Calculated properties

SrLu2Al2O7 in Ima2, orthorhombic; DFT-r2SCAN; density 5.92 g/cm³; energy above competing phases 98 meV/atom; cohesive energy 6.58 eV/atom
ordered NaTa0.5Nb0.5O3 in R-3, rhombohedral; DFT-r2SCAN; formation energy -2.81 eV per atom
ordered Cs1.5Na1.5Bi in R-3m, rhombohedral; DFT-HSE06; computed band gap 0.62 eV
Ba2LuNbO6 in Fm-3m; DFT-HSE06; computed band gap 4.53 eV
Li2Pt in P6/mmm, hexagonal; DFT-r2SCAN; share of sunlight that a flat surface absorbs 43 %; plasmonic quality −ε1/ε2 at 633 nm 0.00; reflectance at 633 nm 52 %; transmittance of daylight through a film 10 nm thick 29 %; contrast of the reflectance between polarisations at 633 nm 40 points; ratio of the second-greatest to the greatest of the three principal plasma energies 0.45
SrPdGa3 in Cmcm, orthorhombic; DFT-r2SCAN; magnetic moment 0.00 μB per atom
Na6(CN2)2ClF in P-3m1; DFT-HSE06; computed least direct gap 3.84 eV; density 2.13 g/cm³; energy above competing phases 103 meV/atom
rock salt zinc monoxide in Fm-3m, cubic; r2SCAN+U; volume 9.7 Å³ per atom; vs measured: ZnO (P63mc): volume 11.90 Å³/atom (298 K, diffraction)
dilithium tungstate in Pnma, orthorhombic; a learned potential, harmonic, on a structure that the potential relaxed and DFT didn't; lowest optical phonon at Γ (negative if imaginary) by a learned potential -94 cm⁻¹; highest phonon at Γ without the LO shift by a learned potential 927 cm⁻¹; lowest phonon among the waves that double the cell (negative if imaginary) by a learned potential -91 cm⁻¹; most imaginary phonon (negative, or 0 if there is none) by a learned potential -94 cm⁻¹; top of the phonon spectrum by a learned potential 927 cm⁻¹
La3TiAs5 in P63/mcm, hexagonal; r2SCAN+rVV10; formation energy -1.47 eV per atom
P3NSe3 in R3; a fit to the RPA's screening (on r2SCAN's bands); inverse range of the screening 1.21 Å⁻¹
Ho2ZnTiO6 in P21/c, monoclinic; DFT-PBEsol; formation energy -3.09 eV per atom
ThRu4Sb12 in Im-3, cubic; DFT-r2SCAN; formation energy -0.38 eV per atom
LaPtGe in I41md, tetragonal; DFT-r2SCAN; volume 23.2 Å³ per atom
KAg2As in P4/nmm, tetragonal, gap: own, wavelength: 589, thickness: 500; r2SCAN with independent particles and r2SCAN's gap, at long wavelengths; long-wave refractive index by independent particles 3.01; long-wave birefringence by independent particles 0.606
boric oxide in P63/mcm, hexagonal; r2SCAN+rVV10; magnetic moment 0.00 μB per atom